DFT results

With r²SCAN+D3(BJ), we obtain for MoW2Nb2S10 (Cm) an a of 27.17 Å, a cell length b of 3.246 Å, a lattice parameter c of 6.317 Å, a ρ_calc of 5.854 g/cm^3, a mean distance to the closest neighbouring atom of 2.410 Å and a lattice parameter β (conventional cell) of 98.97 degrees.

Calculations on NbSeTe (P63mc) with PBE+D3(BJ) yield an a of 3.511 Å, a lattice parameter c of 13.10 Å, a ρ_calc of 7.110 g/cm^3, a mean distance to the closest neighbouring atom of 2.654 Å and an average spacing between neighboring layers of 6.551 Å.

With r²SCAN, we obtain for YInGa2N4 (I-4) an a of 4.895 Å and a lattice parameter c of 9.287 Å.

With PBEsol, we obtain for Al2Co2Ti (I4mm) an a of 2.806 Å and a lattice parameter c of 15.82 Å.

Calculations on a cadmium-on-silver substitution in Cu2Ag (P-3m1) (1 in every 9 substituted) with r²SCAN yield an a of 2.733 Å, a lattice parameter c of 6.366 Å, a mean dopant–neighbour distance over the 12 closest atoms of 2.739 Å and a relative change in mean atomic volume of 0.718 %.

Calculations on MnSbS3 (R-3) with rVV10 yield an a of 6.438 Å and a lattice parameter c of 17.68 Å.

With PBEsol, we obtain for GeHf5N8 (Pm) an a of 7.975 Å, a cell length b of 3.470 Å, a lattice parameter c of 8.479 Å and a lattice parameter β (conventional cell) of 116.4 degrees.

With PBE, we obtain for a silicon-on-antimony substitution in Ta3Sb (Pm-3n) (1 in every 8 substituted) an a of 5.280 Å, a mean dopant–neighbour distance over the 12 closest atoms of 2.885 Å and a relative change in mean atomic volume of -1.119 %.

Calculations on ZrSiTe (P4/nmm) with PBEsol yield an a of 3.698 Å, a lattice parameter c of 9.127 Å, a ρ_calc of 6.569 g/cm^3, a mean distance to the closest neighbouring atom of 2.771 Å and a shortest interatomic distance of 2.615 Å. As measured, ZrSiTe (P4/nmm) has a = 3.69, c = 9.496 Å (tetragonal, single crystal) and a density of 6.309 g/cm³ (tetragonal, X-ray density from lattice parameters).

Calculations on a boron-on-nitrogen substitution (site 1 of 2) in Ti3CN2 (P21/m) (12.5% B substitution) with LDA yield an a of 5.174 Å, a cell length b of 2.988 Å, a lattice parameter c of 7.318 Å, a mean dopant–neighbour distance over the 6 closest atoms of 2.138 Å and a relative change in mean atomic volume of 1.385 %.

Calculations on a fluorine-on-oxygen substitution in Tl2CO (P3m1) (1 in every 9 substituted) with PBEsol yield an a of 3.800 Å, a lattice parameter c of 5.898 Å, a mean dopant–neighbour distance over the 4 closest atoms of 2.507 Å and a relative change in mean atomic volume of 1.367 %.

Calculations on Zn6S5Se (P3m1) with PBEsol yield an a of 3.818 Å and a lattice parameter c of 18.75 Å.

With PBEsol, we obtain for a germanium-on-indium substitution (site 2 of 2) in Ga2InN3 (P3m1) (1 in every 6 substituted) an a of 3.277 Å, a lattice parameter c of 16.16 Å, a mean dopant–neighbour distance over the 4 closest atoms of 1.884 Å and a relative change in mean atomic volume of -1.339 %.

Calculations on ScAg2 (I4/mmm) with PBE yield an a of 3.566 Å, a lattice parameter c of 8.977 Å, a ρ_calc of 7.585 g/cm^3, a mean distance to the closest neighbouring atom of 2.930 Å and a shortest interatomic distance of 2.930 Å. In the lab, it shows a = 3.519, c = 8.992 Å (MoSi2 type).

Calculations on Nb2SC MAX phase with PBEsol yield an a of 3.265 Å, a lattice parameter c of 11.56 Å, a ρ_calc of 7.151 g/cm^3, a mean distance to the closest neighbouring atom of 2.289 Å and a shortest interatomic distance of 2.189 Å. When it is measured, a = 3.297, c = 11.547 Å (300 K, powder XRD).

Calculations on SnPbSSe (R3m) with PBE yield an a of 4.264 Å and a lattice parameter c of 21.33 Å.

With PBEsol, we obtain for Na17CdSb6 (P-62m) an a of 9.170 Å and a lattice parameter c of 9.520 Å.

Calculations on rhombohedral TiBaO3 with PBEsol yield an a of 5.658 Å and a lattice parameter c of 6.956 Å. When it is measured, a = 5.656, c = 6.953 Å (diffraction).

Calculations on Pb2MoZrHf2 (C2/m) with PBEsol yield an a of 15.81 Å, a cell length b of 3.727 Å and a lattice parameter c of 4.619 Å.

With PBEsol, we obtain for Al4ZnNi (I422) an a of 6.048 Å and a lattice parameter c of 4.786 Å.

With r²SCAN, we obtain for Ni4Pt3Ge3Si (P3m1) an a of 3.900 Å.

With PBEsol, we obtain for Cs2SiSe4 (P-1) an a of 7.554 Å, a cell length b of 8.464 Å and a lattice parameter c of 9.593 Å.

Calculations on Ga substituting for Ge (site 2 of 2) in Zr3Ge3N8 (C2) (1 in 6) with r²SCAN yield an a of 9.724 Å, a cell length b of 7.529 Å, a lattice parameter c of 6.764 Å, a mean dopant–neighbour distance over the 4 closest atoms of 2.019 Å and a relative change in mean atomic volume of 0.802 %.

Calculations on Sb substituting for Si in FeB-type TiSi (Pnma) (12.5% Sb) with PBEsol yield an a of 6.521 Å, a cell length b of 3.698 Å, a lattice parameter c of 5.018 Å, a mean dopant–neighbour distance over the 9 closest atoms of 2.699 Å and a relative change in mean atomic volume of 4.355 %.